{"compound": "MgO4Zn3", "space_group": "P3m1", "system": "uniaxial [0001] strain of -3%, laterally clamped", "method": "LDA", "calculated band gap [eV]": 1.23, "experimental value": "Mg0.25Zn0.75O (alloy, wurtzite, P63mc): band gap 3.8 eV (film, 300 K, optical absorption)"}
{"compound": "LuNi5", "space_group": "P6/mmm", "method": "GGA-PBEsol", "calculated band gap [eV]": 0.00}
{"compound": "AsClTi", "space_group": "P3m1", "system": "+0.5% (0001) biaxial strain", "method": "GW (G0W0 from PBEsol)", "calculated band gap [eV]": 0.80}
{"compound": "AgAu2N", "space_group": "P4/mmm", "system": "+1% (001) biaxial strain", "method": "GGA-PBE", "calculated band gap [eV]": 0.00}